When methane (CH4) (#217) (external pressure of 1 GPa) is calculated with HSE06+D3, the computed VBM–CBM gap is 9.70 eV.
When C40 titanium disilicide is calculated with r2SCAN, the lattice parameter along the a axis is 4.707 Å, the cell length c is 6.557 Å, the ρ_calc is 4.119 g/cm³ and the ⟨dNN⟩ is 2.563 Å. Experiment gives TiSi2 (P6422) a = 4.69, c = 6.49 Å (film, Bragg-Brentano X-ray diffraction). Experiment gives TiSi2 (orthorhombic, Fddd) a density of 4.13 g/cm³ (X-ray density).
We ran r2SCAN on ZnCd4S2Te3 (#160) (remark: without LO-TO splitting) and found that its top zone-centre optical mode is 305 cm^-1.
We ran PET-MAD-S 1.6 (machine-learned potential) on Ta3HfC4 (#47) (remark: without LO-TO splitting) and found that its top zone-centre optical mode is 639 cm^-1.
We ran r2SCAN on InCdF3 (#221) and found that its hole eff. mass (directional harmonic avg.) is 1.944 m0.
We ran PBEsol on Pt2CuAl (#99) and found that its D(E) averaged from about 0.2 eV below to about 0.2 eV above EF is 0.355 states/eV per atom, its average vF is 5.215 10⁵ m/s, its direction-averaged ωp is 4.833 eV, its free-carrier plasma energy in the ab plane is 5.515 eV, its unscreened plasma frequency along c is 3.042 eV and its orientationally averaged ρλ figure of merit is 13.20 10⁻¹⁶ Ω m².
When bcc barium (biaxial ε∥ = +3%, (001) plane) is calculated with HSE06, the average volume per atom is 68.7 A^3/atom. In the lab, unstrained Ba (Im-3m) shows a volume of 63.44 Å³/atom (300 K, diffraction).
When Zr3Pd (#223) is calculated with rSCAN, the D(E) averaged from about 0.2 eV below to about 0.2 eV above EF is 1.173 states/eV per atom.
We ran HSEsol on La2RuP (#38) and found that its D(E) averaged from about 0.2 eV below to about 0.2 eV above EF is 0.521 states/eV per atom and its average vF is 4.005 10⁵ m/s.
We ran r2SCAN on Ga3B2P3Sb2 (#160) (under biaxial strain of +1% in the (0001) plane, other dimensions fixed) (remark: without LO-TO splitting) and found that its top zone-centre optical mode is 671 cm^-1.
When Ca2Pb3Bi2O2 (P-4m2) is calculated with vdW-DF-cx, the D(E) averaged from about 0.2 eV below to about 0.2 eV above EF is 0.058 states/eV per atom, the Hill shear modulus is 19.59 GPa, the Young's modulus (Voigt–Reuss–Hill average) is 52.24 GPa, the stiffness matrix element C11 is 89.35 GPa, the stiffness matrix element C12 is 52.98 GPa and the stiffness matrix element C13 is 36.93 GPa.
When platinum monoboride (PtB) (#62) is calculated with r2SCAN (remark: doubtful: it includes the strain energy of another functional's geometry), the ΔHf is -0.05 eV atom⁻¹.
When PtSSe (#12) (biaxial ε∥ = +2.4%, (100) plane) is calculated with vdW-DF-cx, the computed VBM–CBM gap is 0.36 eV.
We ran r2SCAN on 33R-silicon carbide (biaxial ε∥ = -1%, (11-20) plane) (remark: without LO-TO splitting) and found that its top zone-centre optical mode is 989 cm^-1. Experiment gives unstrained SiC (3C (zinc blende), F-43m) a highest zone-centre phonon of 797.5 cm⁻¹ (292 K, FTIR reflectance).
We ran r²SCAN+rVV10 on MgZn4S2Se3 (R3m) and found that its computed minimum direct band gap is 2.074 eV.
We ran PBEsol on hexagonal nickel(II) telluride (remark: doubtful) and found that its lattice parameter along the a axis is 3.971 Å. In experiments on it, a = 3.965, c = 5.358 Å (NiAs type, 298 K).
When anti-CdI2-type dititanium oxide (#164) is calculated with vdW-DF2, the average volume per atom is 12.9 A^3/atom.
When Ba3La2Y2O9 (#146) is calculated with MACE-MPA-0 (machine-learned potential), the ΔHf is -3.25 eV atom⁻¹.
We ran LDA on Ba3ZnN2O (#123) and found that its ΔHf is -1.47 eV atom⁻¹.
We ran HSE06 on CaPtGeSi2 (#42) and found that its D(E) averaged from about 0.4 eV below to about 0.4 eV above EF is 0.241 states/eV per atom.
When Zn4TeSe3 (#8) is calculated with HSE06, the average volume per atom is 29.1 A^3/atom.
We ran HSE06 on HfAu6Ga (#123) (remark: doubtful: it includes the strain energy of another functional's geometry) and found that its ΔHf is -0.17 eV atom⁻¹.
We ran LDA (VWN) on FePb2 (#140) and found that its D(E) averaged from about 0.2 eV below to about 0.2 eV above EF is 0.837 states/eV per atom, its spin polarisation in the vicinity of the Fermi level is -43.07 % and its maximum site-projected spin moment is 2.425 μ_B.
When SrCaPt2Ga (Imm2) is calculated with LDA, the D(E) averaged from about 0.2 eV below to about 0.2 eV above EF is 0.404 states/eV per atom.
When Sc2Ag2AlGa (#38) is calculated with r²SCAN+rVV10, the computed VBM–CBM gap is 0.00 eV.
When HfTiCoNi (Amm2) is calculated with r²SCAN+rVV10, the D(E) averaged from about 0.2 eV below to about 0.2 eV above EF is 0.792 states/eV per atom and the average vF is 2.650 10⁵ m/s.
We ran EAM (force field) on PdAl2 (#225) and found that its average volume per atom is 18.5 A^3/atom.
When Zr2S3Te (#156) is calculated with rev-vdW-DF2, the softest optical mode frequency at q = 0 (negative if unstable) is 29.97 cm^-1.
We ran MACE-MPA-0 (machine-learned potential) on Ag2HgSnS4 (#121) (+0.5% strain applied along the [001] axis) and found that its average volume per atom is 25.5 A^3/atom.
We ran r²SCAN+rVV10 on HfTi4S10 (#12) (biaxial ε∥ = -1.6%, (001) plane) and found that its softest optical mode frequency at q = 0 (negative if unstable) is -76.02 cm^-1.
When Ba2Zn2SiSn (#187) is calculated with HSE06, the average volume per atom is 29.6 A^3/atom.
When rhombohedral graphite (carbon) (-1% strain applied along the [11-20] axis) is calculated with rVV10, the ΔE vs. the undeformed cell is 2.859 meV/atom and the uniaxial stress (+ tensile, − compressive) is -10.35 GPa.